Within r²SCAN+rVV10, chalcopyrite AgGaSe₂ in I-42d is found to have a mean atomic volume of 24 Å³ per atom. As measured, it has a volume of 24.42 Å³/atom (diffraction).

Within r²SCAN, of the electrons alone, at long wavelengths, Al₂WO₆ in P-31m is found to have an optical index n of 2.200 and an optical birefringence of 0.161.

Pd₃Tl₂Bi in P6/mmm was studied in r²SCAN+rVV10, where its theoretical bandgap equals 0.0 eV.

Within HSE, Na₂CdGeS₄ in I-4 is found to have a theoretical smallest direct gap of 3.41 eV.

Within r²SCAN+rVV10, Ca(ClO₂)₂ in C2/m is found to have a static dielectric constant ε_0 of 7.

ThTc₃C in Pm-3m was studied in r²SCAN, where its total magnetic moment per atom equals 0.0 μ_B/atom.

Within G0W0@r²SCAN, Li₂BaSiS₄ in I-42m is found to have a G0W0-corrected r2SCAN minimum direct band gap of 4.65 eV and a G₀W₀/r²SCAN gap difference E_g(direct) − E_g(fundamental) of 0.00 eV.

Within r²SCAN+U, Li₃CoF₅ in P-1 is found to have a ΔH_f of -2.9 eV/atom.

Within r²SCAN+rVV10, K₂Sc₂Se₃S in P2₁/m is found to have a calculated density of 3.64 g/cm3, an energy relative to competing phases of 4 meV atom⁻¹ and a cohesion energy of 4.61 eV/atom.

KSn₂F₅ in P3 was studied in r²SCAN, where its calculated density equals 4.17 g/cm3, its energy relative to competing phases equals 7 meV atom⁻¹ and its cohesion energy equals 4.07 eV/atom.

Within r²SCAN+rVV10, Fr2SnBi2 in Cccm is found to have a mean atomic volume of 47 Å³ per atom.

CaMg₃Te₄ in R-3m was studied in r²SCAN+rVV10, averaged at 300 K, where its direction-averaged hole mass equals 0.52 m0.

Within r²SCAN, Ba₂PdZrO₆ in Fm-3m is found to have a static dielectric constant ε_0 of 24.

LiBeSb in P6₃mc was studied in HSE, where its theoretical smallest direct gap equals 1.70 eV, its calculated density equals 4.57 g/cm3 and its energy relative to competing phases equals 18 meV atom⁻¹.

delafossite AgCrO₂ in R-3m was studied in r²SCAN+U+rVV10, where its minimum splitting between the top two valence bands near the VBM equals 0.18 eV, its hole effective mass in the lightest direction equals 1.96 m0, its hole effective mass in the heaviest direction equals 2.61 m0 and its splitting between the top two valence bands at the VBM equals 0.52 eV.

LaNiBN in P4/nmm was studied in r²SCAN+rVV10, where its total magnetic moment per atom equals 0.0 μ_B/atom.

BeBrCl in Cmmm was studied in r²SCAN, where its ε_∞ equals 2.90.

Within r²SCAN, for one domain at 0 K, Li₂TiO₃ in Cmc2₁ is found to have an absolute c-axis piezoelectric strain coefficient d_33 of 15.5 pC/N.

Si₄OCl₄ in P2/m was studied in r²SCAN+D4, where its theoretical bandgap equals 1.5 eV.

CaMg₅Pd₂ in Amm2 was studied in GGA-PBEsol, where its calculated density equals 3.68 g/cm3 and its total density of states (TDOS) at E_F equals 0.50 per eV per atom.

CdSb₂O₆ in P-31m was studied in HSE, where its theoretical smallest direct gap equals 3.87 eV.

CsNa₂Sb in Fm-3m was studied in GGA-PBE, where its theoretical smallest direct gap equals 0.65 eV.

Li₄ZnO₃ in I-4m2 was studied in the Bethe-Salpeter equation (on r²SCAN's bands), where its BSE binding energy of the lowest singlet exciton equals 0.830 eV, its splitting between the lowest singlet and the lowest bright exciton equals 0.000 meV, its total oscillator strength density of the lowest-lying bright exciton equals 3.39 per nm³, its oscillator strength f of the lowest-energy bright exciton, maximized over light polarization equals 5.1 per nm³ and its singlet–triplet exchange splitting of the lowest exciton equals 194.9 meV.

LuRuB2 in Pnma (wavelength: 633, thickness: 10) was studied in r²SCAN, where its C*_ab equals 10, its planar-surface α_s equals 50 %, its T_vis (daylight, 10 nm thick film) equals 23 %, its hyperbolic window width ΔE equals 0.00 eV and its reflectance contrast between polarisations at 633 nm equals 5 points.

Within GGA-PBEsol, Sr3Ir4Ga4 in I-43m is found to have a mean atomic volume of 21 Å³ per atom.

Within r²SCAN, Na₂TaNbO₆ in P2₁/c (remark: without LO-TO splitting) is found to have a highest optical phonon frequency at Γ of 930 1/cm.

Within r²SCAN+rVV10, Pb₃SnSe₃Br₂ in P3m1 is found to have a ΔH_f of -0.7 eV/atom.

Within r²SCAN, YTiNbO₆ in P2₁/c is found to have a ΔH_f of -3.4 eV/atom.

double perovskite Sr₂ZnTeO₆ in I4/m was studied in r²SCAN, where its electron DOS mass equals 0.347 m0, its lightest principal electron mass equals 0.332 m0, its electron effective mass in the heaviest direction equals 0.364 m0, its energy separation to the next conduction band at the CBM equals 3.79 eV, its hole DOS mass equals 3.58 m0 and its hole effective mass in the lightest direction equals 1.648 m0.

ZnTlAs in P6₃/mmc was studied in r²SCAN, where its total magnetic moment per atom equals 0.0 μ_B/atom.

Within r²SCAN, LiSrPd in P4/nmm is found to have a theoretical bandgap of 0.0 eV.

K₂Na₄Te₅ in Immm was studied in r²SCAN, where its ΔH_f equals -0.9 eV/atom.